Formula & Space group & System & Method & Remark & Ionisation energy [eV] & expt. \\
\hline
B3 AlSb(110) & - & 6.5 Å thick film & r²SCAN & - & 5.16 & ionisation energy 5.22 eV ((110) face) \\
AlGaMgO4 & R3m & (11-20) surface, 6.3 Å film & PBE & - & 6.13 & - \\
HfOS(001) & No. 198 & 8.5 Å thick film & PW91 & - & 5.08 & - \\
hübnerite (WMnO₄) & - & (001) surface plane, 7.5 Å thick film & PBE & - & 5.04 & - \\
Ge2Si & Imma & (100) surface, 7.9 Å film, hydrogen-capped & revPBE & - & 4.42 & - \\
CaBaF₄(112̄0) & No. 166 & 4.1 Å thick film & PBEsol & - & 6.87 & - \\
Ge₂SeTe & No. 26 & 2D sheet, 1-layer-thick film & LDA & - & 4.61 & - \\
HfSSe & No. 156 & 2D sheet, 2-layer-thick film & r²SCAN & doubtful & 6.06 & - \\
B1 YN(001) & - & 17.2 Å thick film & PBE & - & 3.24 & - \\
AlGaInAs₃(112̄0) & No. 156 & 8.2 Å thick film & LDA & - & 5.21 & - \\
SnGe₂Te₃(010) & No. 8 & 4.2 Å thick film & PBEsol & - & 4.42 & - \\
GaLiS₂(110) & No. 122 & 4.0 Å thick film & optB88-vdW & - & 6.50 & - \\